Simulation summary

PET-MAD-S 1.6+D3(BJ) (machine-learned potential) predicts that Bi2O3 (P-421c) has a volume of 16.9 Å³ per atom. In experiments on Bi2O3 (P-421c), the volume is 16.91 Å³/atom (diffraction).
PBEsol gives Nb$_{6}$Mo$_{4}$CoRu (I4/mmm, No. 139) a density of states within about 0.4 eV of the Fermi level of 0.774 states/eV per atom, a spin polarisation near the Fermi level of 2.09 %, a shear modulus (Hill average) of 69.90 GPa, a Young's modulus (Hill average) of 190.2 GPa, a highest zone-centre vibration of the computed cell of 253.8 cm⁻¹ and a largest spin moment on one atom of 0.735 μB.
PET-OMat-S (machine-learned potential) gives Mg2AuN (R-3m) a formation energy of -0.59 eV per atom.
HISS gives RbAuH$_{2}$I$_{4}$ (I222, No. 23) a computed smallest direct gap of 3.725 eV and a hole mass (harmonic mean over directions) of 1.005 m_e.
vdW-DF-cx predicts that YAgSSe (Cmm2) (+2.25% uniaxial strain along [010]) has a volume of 22.4 Å³ per atom.
HSE06 gives Ca$_{2}$PdAu (Fm-3m, No. 225) (-0.5% (110) biaxial strain) a computed band gap of 0.00 eV.
HSE06 predicts that Mg$_{3}$Cu$_{4}$S$_{5}$Se$_{2}$ (R3m, No. 160) has a computed band gap of 0.00 eV.
r²SCANh gives GdGaO$_{3}$ (R3c, No. 161) (remark: doubtful: the cell and its end members may not have kept one structure) an energy of mixing from Ga2O3 and Gd2O3 in the R-3c structure of -34.72 meV/atom.
QSGW predicts that In$_{2}$GaP$_{3}$ (P3m1, No. 156) (under biaxial strain of -2.25% in the (0001) plane, other dimensions fixed) has a computed smallest direct gap of 1.918 eV.
PET-MAD-S 1.6 (machine-learned potential) gives BaAuSn$_{3}$ (I4mm, No. 107) a volume of 28.7 Å³ per atom. Measurements on it find a volume of 27.75 Å³/atom (293 K, diffraction).
MACE-MPA-0 (machine-learned potential) gives FeCo$_{4}$Ge$_{3}$ (P4/mmm, No. 123) a lowest optical phonon at the zone centre (negative if imaginary) of 65.16 cm⁻¹.
PBEsol predicts that Y$_{2}$AlN$_{3}$ (Immm, No. 71) (remark: doubtful) has a mean electronic relative permittivity of 9.322 and a long-wavelength refractive index (mean over directions) of 3.053.